First-principles data

As measured, unstrained NiAs (P63/mmc) has a volume of 14.07 Å³/atom (diffraction).
Task: estimate the DFT-r2SCAN result for nickeline (NiAs) (P63/mmc) (+1.5% biaxial strain parallel to (10-10)).
Answer: atomic volume 14 A^3/atom

Task: estimate the DFT-HSE06 result for Cs3Rb2CuBiSb (R3m).
Answer: atomic volume 44 A^3/atom

Q: What does WC give for AgLa2O3H (Immm)?
A: The atomic volume is 14 A^3/atom.

Q: What does DFT (LDA) give for chalcopyrite CuGaTe2?
A: The atomic volume is 26 A^3/atom.

Task: estimate the DFT-PBEsol result for ThBi (R-3m) (+1% uniaxial strain along [0001]).
Answer: atomic volume 30 A^3/atom

Q: What does DFT-r2SCAN give for Tl2RuCl2Br4 (C2/m) (-2.25% biaxial strain parallel to (010))?
A: The atomic volume is 29 A^3/atom.

Q: What does optB86b-vdW give for Hf4Si2CP (P-3m1)?
A: The atomic volume is 17 A^3/atom.

In the lab, CrSi2 (P6222) shows a volume of 12.02 Å³/atom (diffraction).
Q: What does DFT-r2SCAN give for C40 CrSi2 (P6222)?
A: The atomic volume is 12 A^3/atom.

Task: estimate the SevenNet-l3i5+D3(BJ) (machine-learned potential) result for In2CF2 (R-3m).
Answer: atomic volume 14 A^3/atom

Task: estimate the r2SCAN+rVV10 result for SnGeSe2 (P21/m).
Answer: atomic volume 26 A^3/atom

Q: What does DFT-PBEsol give for Ti2CuAl2 (R3m)?
A: The atomic volume is 15 A^3/atom.

Task: estimate the vdW-DF3-opt2 result for LiRuS3 (R-3).
Answer: atomic volume 17 A^3/atom

Q: What does SevenNet-0 (machine-learned potential) give for YPd2Bi (Fm-3m)?
A: The atomic volume is 21 A^3/atom.

Q: What does rVV10 give for C4H12Si (Pnma)?
A: The atomic volume is 9 A^3/atom.

Task: estimate the CHGNet 0.3.0 (machine-learned potential) result for HfZrTi6Mn4 (I4/mmm) (at 20 GPa).
Answer: atomic volume 14 A^3/atom

Q: What does DFT-PBEsol give for ordered SnS0.2Te0.8 (Imm2) (external pressure of 6 GPa)?
A: The atomic volume is 27 A^3/atom.

Task: estimate the CAM-B3LYP result for Pb2SeS (P4/mmm).
Answer: atomic volume 29 A^3/atom

Task: estimate the r2SCAN+D3(BJ) result for CdClI (P-1) (Cm ordering, 58% unlike pairs).
Answer: atomic volume 32 A^3/atom

Q: What does DFT-HSE06 give for chalcopyrite CdSiAs2 (I-42d) (at 2 GPa)?
A: The atomic volume is 23 A^3/atom.

In experiments on BaTiO3 (R3m), the volume is 12.83 Å³/atom (diffraction).
Q: What does SevenNet-l3i5 (machine-learned potential) give for BaTiO3 (P3m1)?
A: The atomic volume is 14 A^3/atom.

Q: What does PET-OMat-S (machine-learned potential) give for Ca5Ga2P4 (Cmce) (at 4 GPa)?
A: The atomic volume is 25 A^3/atom.

As measured, unstrained CuNbO3 (C2/m) has a volume of 13.54 Å³/atom (diffraction).
Task: estimate the DFT-r2SCAN result for CuNbO3 (P21/c) (+2% biaxial strain in the (001) plane).
Answer: atomic volume 11 A^3/atom

Task: estimate the DFT-r2SCAN result for Cd2Zn3S3Te2 (R3m).
Answer: atomic volume 25 A^3/atom

Experiment gives unstrained FeAl (Pm-3m) a volume of 12.32 Å³/atom (diffraction).
Task: estimate the MS0 result for CsCl-type FeAl (+1% [110] uniaxial strain) (remark: doubtful: the cells may be in different spin or electronic states, so their differences needn't come from the stated change).
Answer: atomic volume 12 A^3/atom

Q: What does DFT-PBEsol give for Zr4HfSiN2 (P-6m2)?
A: The atomic volume is 16 A^3/atom.

Task: estimate the BEEF-vdW result for Ruddlesden-Popper Sr2SnO4 (I4/mmm).
Answer: atomic volume 16 A^3/atom

Q: What does EAM (force field) give for Co5AlCu (I4mm) (-0.8% biaxial strain parallel to (001)) (remark: doubtful: it relaxed to a cell whose proportions differ from the given one's by over 8%)?
A: The atomic volume is 12 A^3/atom.

Experiment gives CaPtO3 (Cmcm) a volume of 11.40 Å³/atom (diffraction).
Task: estimate the DFT-r2SCAN result for CaPtO3 (P63/mmc).
Answer: atomic volume 13 A^3/atom

Q: What does PET-OMAD-S (machine-learned potential) give for Au3Ni4Si (P4/mmm) (at 9 GPa)?
A: The atomic volume is 12 A^3/atom.

Task: estimate the DFT (LDA) result for Y3Sb2Te (P-3m1).
Answer: atomic volume 28 A^3/atom

Task: estimate the DFT-PBEsol result for ordered SrAu5Al0.5Ga0.5 (P-4m2).
Answer: atomic volume 19 A^3/atom

Q: What does PET-OMat-S (machine-learned potential) give for Cr2MoVN4 (P-6m2) (P-6m2 order with 9% unlike pairs)?
A: The atomic volume is 9 A^3/atom.